First-principles data

We ran DFT (LDA) on tetragonal HfPd5Zn (P4/mmm) and found that its mean atomic volume is 15.3 Å^3/atom.

We ran HSEsol+SOC on tetragonal MoPtAl2 (P4/mmm) (under biaxial strain of -3% in the (001) plane) and found that its mean atomic volume is 13.9 Å^3/atom.

We ran DFT-r2SCAN on Sn2Si8GeC (Cm) and found that its mean atomic volume is 20.6 Å^3/atom.

We ran DFT (LDA) on 1T-palladium disulfide (remark: doubtful: it relaxed to a cell whose proportions differ from the given one's by over 8%) and found that its mean atomic volume is 15.9 Å^3/atom. Experimentally, PdS2 (Pbca) has a volume of 18.99 Å³/atom (diffraction).

When orthorhombic GaAlAsN (Pmc2_1) is calculated with PET-OMAD-S (machine-learned potential), the mean atomic volume is 15.9 Å^3/atom.

When tetragonal LuVSe4 (I4_1/a) is calculated with DFT (LDA), the mean atomic volume is 22.7 Å^3/atom.

We ran DFT-HSE06 on monoclinic Tl2ThSnS4 (P2/m) and found that its mean atomic volume is 28.3 Å^3/atom.

When tetragonal LaNiGe (I4_1md) is calculated with DFT-HSE06, the mean atomic volume is 21.1 Å^3/atom.

We ran vdW-DF3-opt1 on ZrAgGa2 (P4/mmm) and found that its mean atomic volume is 17.3 Å^3/atom.

We ran DFT-r2SCAN on orthorhombic LaAu2Si2 (Fmmm) and found that its mean atomic volume is 19.6 Å^3/atom. Measurements on LaAu2Si2 (I4/mmm) find a volume of 19.15 Å³/atom (diffraction).

We ran r2SCAN+rVV10 on 1T-tantalum(IV) selenide (P-3m1) and found that its mean atomic volume is 22.1 Å^3/atom. When TaSe2 (P63/mmc) is measured, the volume is 21.75 Å³/atom (diffraction).

When orthorhombic Lu3C (Immm) is calculated with DFT-PBEsol, the mean atomic volume is 21.9 Å^3/atom.

We ran optB88-vdW on 3R-niobium disulphide (under biaxial strain of +0.5% in the (0001) plane) and found that its mean atomic volume is 20.0 Å^3/atom.

When cubic dicopper oxide (Fm-3m) is calculated with rigid-ion Morse (force field), the mean atomic volume is 7.3 Å^3/atom. Experimentally, Cu2O (Pn-3m) has a volume of 12.97 Å³/atom (diffraction).

We ran AM05 on ScAgSi (P-6m2) and found that its mean atomic volume is 17.0 Å^3/atom.

We ran DFT-r2SCAN on WNi3Ga2 (P4/mmm) and found that its mean atomic volume is 12.3 Å^3/atom.

We ran DFT-r2SCAN on orthorhombic Sr3SiO (Imma) and found that its mean atomic volume is 25.6 Å^3/atom. When Sr3SiO (Pnma) is measured, the volume is 25.54 Å³/atom (diffraction).

When monoclinic Ba2Ga3Si3In2 (C2) is calculated with DFT-PBEsol, the mean atomic volume is 23.2 Å^3/atom.

When WRu3 (Pmm2) is calculated with DFT-PBEsol, the mean atomic volume is 13.9 Å^3/atom.

When hexagonal NiSn (P6_3/mmc) (uniaxial [0001] strain of +0.75%) is calculated with DFT-PBEsol, the mean atomic volume is 16.8 Å^3/atom. When unstrained NiSn (P63/mmc) is measured, the volume is 18.18 Å³/atom (diffraction).

We ran PET-MAD-S 1.6 (machine-learned potential) on monoclinic Li2LuBiTe4 (P2/m) and found that its mean atomic volume is 28.7 Å^3/atom.

When FeRhCo4 (Amm2) is calculated with MACE-MPA-0 (machine-learned potential), the mean atomic volume is 11.8 Å^3/atom.

We ran DFT-PBEsol on CsKCdS2 (P3m1) and found that its mean atomic volume is 31.4 Å^3/atom.

When Ca3STe2 (P-3m1) is calculated with optB88-vdW, the mean atomic volume is 29.1 Å^3/atom.